Calculated properties

HISS gives GeSiO4 (Pmmm) a calculated largest Eg near the Fermi energy of 6.482 eV and a calculated gap between the highest occupied and lowest unoccupied levels of 6.482 eV. evGW@r2SCAN predicts that Se substituting for O (site 1 of 4) in CaGa4O7 (C2/c) (1 in 14) has a calculated largest Eg near the Fermi energy of 3.776 eV and a calculated gap between the highest occupied and lowest unoccupied levels of 3.776 eV. HSE06 hybrid DFT gives a phosphorus dopant on a selenium site in triclinic MnHgC₄N₄Se₄ (P1, no. 1) (substitution level 1/8) (remark: doubtful: the cell isn't fully relaxed) a calculated largest Eg near the Fermi energy of 1.770 eV, a calculated gap between the highest occupied and lowest unoccupied levels of 1.770 eV, a cell spin magnetic moment of 11 μ_B and a maximum local spin moment of 4.254 μ_B. HSE06 hybrid DFT gives a zinc dopant on an aluminum site (site 2 of 2) in monoclinic In₃GaAl₂As₆ (Pm, no. 6) (substitution level 1/4) a calculated largest Eg near the Fermi energy of 1.005 eV and a calculated gap between the highest occupied and lowest unoccupied levels of 0.000 eV. HSE06 hybrid DFT gives Cd substituting for Cu in Cu6SnWSe8 (I-4m2) (1 in 12) a calculated largest Eg near the Fermi energy of 0.859 eV and a calculated gap between the highest occupied and lowest unoccupied levels of 0.000 eV. DFT (PBEsol) gives a neutral S vacancy in Mg2Zn3SSe4 (R3m) (40-atom cell) a calculated largest Eg near the Fermi energy of 1.381 eV and a calculated gap between the highest occupied and lowest unoccupied levels of 1.381 eV. DFT (PBEsol) gives a beryllium dopant on a zinc site in ilmenite-type ZnGeO₃ (substitution level 1/8) a calculated largest Eg near the Fermi energy of 2.509 eV and a calculated gap between the highest occupied and lowest unoccupied levels of 2.509 eV. HSE06 hybrid DFT gives a selenium dopant on a tellurium site in rhombohedral Cu₃TeS₃F (R3m, no. 160) (substitution level 1/4) a calculated largest Eg near the Fermi energy of 1.487 eV and a calculated gap between the highest occupied and lowest unoccupied levels of 1.487 eV. RS-DDH predicts that Ca3V2O8 (C2/m) has a calculated largest Eg near the Fermi energy of 6.151 eV and a calculated gap between the highest occupied and lowest unoccupied levels of 6.151 eV. In the lab, Ca3V2O8 (R3c) shows an optical gap of 3.55 eV (powder, UV-vis diffuse reflectance onset). r2SCAN meta-GGA gives a chlorine dopant on a boron site (site 1 of 5) in monoclinic MgB₇ (C2/m, no. 12) (substitution level 1/56) a calculated largest Eg near the Fermi energy of 0.287 eV and a calculated gap between the highest occupied and lowest unoccupied levels of 0.287 eV. Experimentally, undoped MgB7 (Imma) has a band gap of 1.9 eV (single crystal, UV-vis spectroscopy). M06-SX predicts that triclinic Ga₆AlAs₄Sb₃ (P1, no. 1) has a calculated largest Eg near the Fermi energy of 1.176 eV and a calculated gap between the highest occupied and lowest unoccupied levels of 1.176 eV. r2SCAN+rVV10 gives monoclinic CdHg₃Zn₂Te₆ (Pm, no. 6) a calculated largest Eg near the Fermi energy of 0.340 eV and a calculated gap between the highest occupied and lowest unoccupied levels of 0.340 eV.